r²SCAN+rVV10 gives an atomically thin sheet of rhombohedral GeSb2Te4 (space group No. 160) (1 layer) (remark: doubtful) an E_vac − E_VBM of 4.71 eV.
DFT-PBEsol gives trigonal titanium niobium carbide TiNbC (space group No. 156) a unit-cell parameter a of 3.057 Å, a c-axis lattice parameter of 4.896 Å, a volumetric mass density of 6.402 g/cm3, an average distance from each atom to its closest neighbor of 2.134 Å and a shortest interatomic distance of 2.116 Å.
DFT-PBEsol gives the (1 0 0) facet of tetragonal ordered Hf0.5Zr0.5O2 (space group No. 119) (4.0 Å film) an electron affinity (EA) of 2.83 eV.
WC gives the (11-20) surface of Li3AgPCl (space group R3m) (10.6 Å film) a computed band-gap energy of 1.48 eV.
DFT-r2SCAN predicts that an atomically thin sheet of PbSn3S2Se2 (remark: doubtful) has an E_vac − E_VBM of 4.21 eV.
DFT (LDA) predicts that the (0 0 1) facet of orthorhombic Ca-Ag compound CaAg (space group No. 63) (13.7 Å film) has a work function φ of 3.24 eV.
DFT-r2SCAN predicts that an atomically thin sheet of monoclinic yttrium niobium selenide YNbSe4 (space group No. 10) (3 layers) has a near-Fermi-level density of states (DOS, window half-width ≈ 0.2 eV) of 0.154 states/eV per atom.
DFT-r2SCAN gives the (0 0 1) facet of CaC2-type BaO2 (13.5 Å film) an average distance from each atom to its closest neighbor of 1.886 Å, a vertical distance between the film's topmost and bottommost nuclei of 11.79 Å and a shortest interatomic distance of 1.492 Å.
revPBE+D3(BJ) gives the (11-20) surface of GaAlSb2 (space group R3m) (4.3 Å film) an electron affinity (EA) of 3.40 eV.
Measurements on WSSe (P3m1) find an optical gap of 1.89 eV (film, 1 layer, 4 K, reflectance contrast and photoluminescence). PBE+D3(BJ) predicts that WSSe (space group P-3m1) has a computed band-gap energy of 0.73 eV.
PET-OMat-S (machine-learned potential) predicts that tetragonal Mn-Fe-Ni compound Mn2FeNi (space group No. 99) (remark: without LO-TO splitting) has a highest Γ-point phonon frequency of 260 cm-1.
DFT-PBEsol gives Ca_{Ba} in monoclinic barium strontium titanium oxide BaSrTi2O6 (space group No. 8) (1 in 4) a unit-cell parameter a of 5.519 Å, a lattice constant b of 5.519 Å, a c-axis lattice parameter of 7.948 Å, an average of the 12 shortest interatomic distances from the doping site of 2.785 Å and a volume change per atom of -1.023 %.
Experimentally, MoSi2 (I4/mmm) has a work function of 4.73 eV. DFT (LDA) gives the (1 1 0) facet of C11b MoSi2 (9.1 Å film) a work function φ of 4.71 eV.
PBE+D3 gives the (1 1 1) facet of antifluorite K2Se (space group No. 225) (12.9 Å film) an E_vac − E_VBM of 3.35 eV.
DFT-PBE predicts that cubic strontium hafnium titanium oxide Sr2HfTiO6 (space group No. 225) (remark: doubtful: the cell and its end members may not have kept one structure) has a mixing enthalpy with respect to Pm-3m SrTiO3 and Pm-3m SrHfO3 of 4.527 meV atom⁻¹.
r²SCAN+rVV10 predicts that the (11-20) facet of trigonal ordered Ga0.5Al0.5N (space group No. 156) (4.8 Å film) has an electron affinity (EA) of 3.83 eV.